Within rev-vdW-DF2, 2H-WTe2 (P63/mmc) (remark: without LO-TO splitting) is found to have a top zone-centre optical mode of 239 cm^-1.
Within GGA-PBEsol, CsIF₂ (R3̄m) (remark: without LO-TO splitting) is found to have a top zone-centre optical mode of 441 cm^-1.
ordered Hg₀.₅Zn₀.₅S₀.₇₅Se₀.₂₅ (P3m1) was studied in Stillinger-Weber (force field) (remark: without LO-TO splitting), where its top zone-centre optical mode equals 448 cm^-1.
Within PET-OMat-S (machine-learned potential), ZrN (P6₃/mmc) ((101̄0) in-plane biaxial strain of +2.25%, no out-of-plane cell relaxation) (remark: without LO-TO splitting) is found to have a top zone-centre optical mode of 575 cm^-1.
Within r²SCAN+rVV10, TiSnSe₄ (P3m1) (remark: without LO-TO splitting) is found to have a top zone-centre optical mode of 280 cm^-1.
Ga₅AlAs₆ (R3) was studied in PET-OMat-S (machine-learned potential) (remark: without LO-TO splitting), where its top zone-centre optical mode equals 337 cm^-1.
Within PET-MAD-S 1.6 (machine-learned potential), Zr₂Ge₂PF (P4mm) (remark: without LO-TO splitting) is found to have a top zone-centre optical mode of 341 cm^-1.
AgFeC2O6 (R-3) (-1% uniaxial strain along [0001]) was studied in GGA-PBE (remark: not the ground state; without LO-TO splitting), where its top zone-centre optical mode equals 1325 cm^-1.
Within LDA, chalcopyrite CuInSe₂ (at 0.5 GPa) (remark: without LO-TO splitting) is found to have a top zone-centre optical mode of 223 cm^-1. In experiments on CuInSe2 (I-42d) at ambient pressure, the highest zone-centre phonon is 212 cm⁻¹ (unpolarised far-infrared reflectivity).
Within LDA, LaGa6 (Pm-3m) (remark: without LO-TO splitting) is found to have a top zone-centre optical mode of 413 cm^-1.
Hg₆Se₃TeS₂ (P2) was studied in PET-OMat-S (machine-learned potential) (remark: without LO-TO splitting), where its top zone-centre optical mode equals 329 cm^-1.
Sr₂HfNbO₆ (P4/mmm) was studied in SevenNet-0 (machine-learned potential) (remark: without LO-TO splitting), where its top zone-centre optical mode equals 679 cm^-1.
Within rigid-ion Morse (force field), Ba₂TiSnO₆ (Fm3̄m) (at 4 GPa) (remark: without LO-TO splitting) is found to have a top zone-centre optical mode of 829 cm^-1.
Within WC, ordered Hg₀.₅Zn₀.₅S (P6₃mc) (under uniaxial strain of +2.4% in the [112̄0] direction) (remark: without LO-TO splitting) is found to have a top zone-centre optical mode of 336 cm^-1.
Within GGA-PBEsol, an atomically thin sheet of MoReS₄ (remark: without LO-TO splitting) is found to have a top zone-centre optical mode of 414 cm^-1.
An atomically thin sheet of ordered GaSe₀.₅S₀.₅ was studied in r²SCAN (remark: without LO-TO splitting), where its top zone-centre optical mode equals 340 cm^-1.
marcasite-type RuTe₂ (under uniaxial strain of +1.2% in the [100] direction) was studied in PET-MAD-S 1.6 (machine-learned potential) (remark: without LO-TO splitting), where its top zone-centre optical mode equals 221 cm^-1. Experiment gives unstrained RuTe2 (Pa-3) a highest zone-centre phonon of 247 cm⁻¹ (single crystal, 80 K, far-infrared reflectance peak).
antifluorite Mg₂Pb (under uniaxial strain of -1% in the [110] direction) was studied in GGA-PBEsol (remark: without LO-TO splitting), where its top zone-centre optical mode equals 207 cm^-1.
Within PET-OMAD-S (machine-learned potential), ordered PbSnS₁.₂Te₀.₈ (Cm) (remark: without LO-TO splitting) is found to have a top zone-centre optical mode of 202 cm^-1.
Within GGA-PBEsol, Zn2SeTe (P3m1) (remark: without LO-TO splitting) is found to have a top zone-centre optical mode of 214 cm^-1.
PtAl₂ (P3̄m1) was studied in GGA-PBEsol (remark: without LO-TO splitting), where its top zone-centre optical mode equals 386 cm^-1.
rutile SnO₂ was studied in GGA-PBEsol (remark: without LO-TO splitting), where its top zone-centre optical mode equals 733 cm^-1. When it is measured, the highest zone-centre phonon is 773 cm⁻¹ (rutile (cassiterite), Raman).
Within MACE-MPA-0 (machine-learned potential), ordered HfGe₀.₅Si₀.₅O₄ (I4̄) (remark: without LO-TO splitting) is found to have a top zone-centre optical mode of 805 cm^-1.
Within MACE-MPA-0 (machine-learned potential), Co2NBr (P3m1) (remark: without LO-TO splitting) is found to have a top zone-centre optical mode of 426 cm^-1.